Calculated properties

Task: estimate the RPBE result for hcp zinc metal (remark: without LO-TO splitting).
Answer: highest zone-center phonon frequency 118 cm-1
In experiments on it, the highest zone-centre phonon is 4.57 THz (hcp, 80 K, Γ3+ mode).

Task: estimate the optB88-vdW result for alpha-titanium aluminium carbide 312 (remark: without LO-TO splitting).
Answer: highest zone-center phonon frequency 655 cm-1
In experiments on it, the highest zone-centre phonon is 663.2 cm⁻¹ (Raman scattering).

Task: estimate the SCAN result for CsCl-type caesium iodide (remark: without LO-TO splitting).
Answer: highest zone-center phonon frequency 59 cm-1
Measurements on it find a highest zone-centre phonon of 63.71 cm⁻¹ (measured phonon dispersion).

Task: estimate the DFT-r2SCAN result for Al2W3O12 (Pbcn) (remark: without LO-TO splitting).
Answer: highest zone-center phonon frequency 1059 cm-1

Task: estimate the PBEsol, harmonic, on the crystal relaxed again in that result for wolframite-type magnesium wolframate (P2/c) (remark: without LO-TO splitting).
Answer: highest zone-center phonon frequency 902 cm-1
Measurements on it find a highest zone-centre phonon of 917 cm⁻¹ (Raman spectroscopy).

Task: estimate the r²SCAN-L result for NaCl (common salt) (remark: without LO-TO splitting).
Answer: highest zone-center phonon frequency 177 cm-1
As measured, NaCl (Fm-3m) has a highest zone-centre phonon of 164 cm⁻¹ (film, far-infrared transmission).

Q: What does PET-MAD, harmonic, on a structure that the potential relaxed and DFT didn't give for Ta4AlC3 MAX phase (remark: without LO-TO splitting)?
A: The highest zone-center phonon frequency is 643 cm-1.
Experiment gives it a highest zone-centre phonon of 685 cm⁻¹ (α, highest Raman-active mode, E1g, Raman spectroscopy).

Task: estimate the optB88-vdW result for ilmenite-type manganese metatitanate (remark: without LO-TO splitting).
Answer: highest zone-center phonon frequency 628 cm-1
In the lab, it shows a highest zone-centre phonon of 684 cm⁻¹ (ilmenite, ceramic, 300 K, Raman spectroscopy).

Q: What does DFT-r2SCAN give for BaFe12O19 (BaM) (P6_3/mmc) (remark: without LO-TO splitting)?
A: The highest zone-center phonon frequency is 688 cm-1.
Experiment gives BaFe12O19 (M-type hexaferrite (magnetoplumbite), P63/mmc) a highest zone-centre phonon of 720 cm⁻¹ (film, Raman scattering).

Q: What does PBEsol, harmonic, on the crystal relaxed again in that give for RbFeMo2O8 (rubidium iron molybdate) (P-3m1) (remark: without LO-TO splitting)?
A: The highest zone-center phonon frequency is 946 cm-1.

Q: What does optB88-vdW give for LiNiPO4 (lithium nickel phosphate) (Pnma) (remark: without LO-TO splitting)?
A: The highest zone-center phonon frequency is 1071 cm-1.

Task: estimate the DFT-PBEsol result for orthorhombic perovskite neodymium gallium oxide (remark: without LO-TO splitting).
Answer: highest zone-center phonon frequency 668 cm-1